DFT results

[r2SCAN+U+rVV10] Tl2HgMnCl6 (C2/m): mean atomic volume = 26.2 A^3/atom
[r2SCAN] Pu2C3-type lutetium sesquicarbide: mean atomic volume = 12.7 A^3/atom
[r2SCAN+rVV10] potassium tetrachlorostannate(II) (K2SnCl4) (Cmmm): mean atomic volume = 33.9 A^3/atom
[r2SCAN] Mg2RhIn3 (Pmma): mean atomic volume = 21.0 A^3/atom
[r2SCAN+rVV10] TlNiSbS3 (P21/m): mean atomic volume = 25.0 A^3/atom
[r2SCAN] LiLa2Pt4Ge3 (P-4m2): mean atomic volume = 19.1 A^3/atom
[r2SCAN] Ag14AuZn (Amm2): mean atomic volume = 17.1 A^3/atom
[r2SCAN] LaPd2Zn2 (I4/mmm): mean atomic volume = 19.4 A^3/atom
[r2SCAN+rVV10] K3Ce2ErS6 (C2/m): mean atomic volume = 26.9 A^3/atom
[r2SCAN] Sc2CoAl4Ge2 (I4/mmm): mean atomic volume = 16.8 A^3/atom
[r2SCAN+rVV10] SrBiS3 (P2_12_12_1): mean atomic volume = 25.0 A^3/atom
[r2SCAN+U] Mn3(PO4)2 (P-1): mean atomic volume = 12.1 A^3/atom; vs observed: Mn3(PO4)2 (P21/c): volume 12.00 Å³/atom (diffraction)